crystal  space group  system  functional  remark  result  lab value
P2-sodium cobalt oxide  P6<sub>3</sub>/mmc, No. 194  +3% shear, axes [1-100] and [0001]  r2SCAN  doubtful: two programs disagree under PBEsol  theoretical band gap 1.67 eV  -
GeSc<sub>2</sub>Te<sub>4</sub>  I-4m2, No. 119  -  HSE06  -  theoretical band gap 0.78 eV  -
Cr<sub>4</sub>NiTa<sub>5</sub>  P4/mmm, No. 123  -  HSE06  -  ΔE<sub>f</sub> 0.31 eV per atom  -
SrPbTeO6  P312  -  PBE0  -  theoretical direct band gap 4.275 eV  -
MoRu8  I4/mmm  -  AM05  doubtful: it includes the strain energy of another functional's geometry  ΔE<sub>f</sub> 0.11 eV per atom  -
γ-GaSe  R3m  +0.5% uniaxial strain along [11-20]  HSE06+D3  -  theoretical band gap 1.85 eV  unstrained GaSe (R3m): band gap = 2.0 eV
FeLuSi  I4/mmm, No. 139  -  r2SCAN  doubtful: it relaxed to a cell whose proportions differ from the given one's by over 8%  electronic density of states near the Fermi level (within about 0.2 eV) 0.559 states/eV per atom; spin polarization around the Fermi energy -46.83 %; shear modulus (VRH average) 72.12 GPa; polycrystalline Young's modulus (Hill) 177.4 GPa; largest atomic spin magnetic moment 2.637 Bohr magnetons; ΔE (vs. Pnma phase) -82.48 meV/atom  -
Ga<sub>8</sub>Se<sub>3</sub>Te<sub>5</sub>  Pm, No. 6  ordered, space group Pm, 53% unlike pairs  PET-OMat-S+D3(BJ) (machine-learned potential)  -  ΔE<sub>f</sub> -0.39 eV per atom  -
AtI<sub>7</sub>Pb<sub>4</sub>  Cm, No. 8  -  rVV10  -  effective mass of electrons 0.29 mₑ  -
calcium thioaluminate  I422, No. 97  -  PET-OMAD-S (machine-learned potential)  -  mean atomic volume 21.2 Å³ per atom  -
Mg<sub>4</sub>Pb  P-3m1, No. 164  -  PBEsol  -  electronic density of states near the Fermi level (within about 0.2 eV) 0.386 states/eV per atom  -
silver indium sulfide  R-3m, No. 166  -  r2SCAN  -  ΔE<sub>f</sub> -0.55 eV per atom  -